DFT results

trigonal Sr2CdZnO2S2 [P3m1]; GGA-PBEsol; electron effective mass 0.24 mₑ
orthorhombic RuPd3Pt2Si3 [Amm2]; PET-OMat-S (machine-learned potential); E_form -0.63 eV/atom
C12H12N2Te2 [P-1], +1.2% uniaxial strain along [001]; r²SCAN+D3(BJ); average volume per atom 11.3 A^3/atom; vs experiment: unstrained C12H12N2Te2 (P-1): volume = 11.63 Å³/atom (93 K, diffraction)
HfFe5 [F-43m]; PET-OMat-S (machine-learned potential) (remark: without LO-TO splitting); maximum zone-center phonon frequency (no LO-TO splitting) 389 cm⁻¹
trigonal Mn3NbAg8 [P3m1], under 10 GPa; GGA-PBEsol; net spin moment 0.90 μ_B/atom
Au7Cu2 [P-31m]; GGA-PBEsol; E_form 0.00 eV/atom
tetragonal Cs2PbCl2At2 [I4/mmm]; LDA; electron effective mass 0.32 mₑ
orthorhombic Ti3Pt2NiSi3 [Imm2]; GGA-PBEsol; theoretical VBM–CBM gap 0.86 eV
CrCoPd6 [P4/mmm]; LDA (remark: not the ground state); net spin moment 0.73 μ_B/atom
trigonal ScInSe2O8 [P-3m1]; GGA-PBEsol; median photon energy hν for optical transitions 6.944 eV
orthorhombic Au9Li2Cu [Cmmm]; r²SCAN; average volume per atom 16.1 A^3/atom
Cu3Ni2AgIn2 [R3m]; optB88-vdW; density of states within about 0.2 eV of the Fermi energy 0.425 states/eV per atom